Computed values

HfVS4, 2D slab by DFT-LDA => E_vac − E_F 6.04 eV
WMoSe4 [P-6m2], -1% (0001) biaxial strain by HSE06@PBE => computed bandgap energy 1.36 eV; vs observed: Mo0.5W0.5Se2 (monolayer, P63/mmc): optical gap 1.65 eV (monolayer, 12 K, photoluminescence)
BP [R3m] by rev-vdW-DF2 => arithmetic mean of the Voigt and Reuss shear moduli 47.70 GPa, VRH-averaged elastic modulus E 116.2 GPa, stiffness matrix element C11 405.2 GPa, stiffness matrix element C12 108.4 GPa, stiffness matrix element C13 -0.74 GPa; vs observed: BP (F-43m): shear modulus 136 GPa, Young's modulus 324 GPa
CaPt2Al9 [P6/mmm], -2% (0001) biaxial strain by MACE-MPA-0 (machine-learned potential) => cell volume per atom 18.6 A^3/atom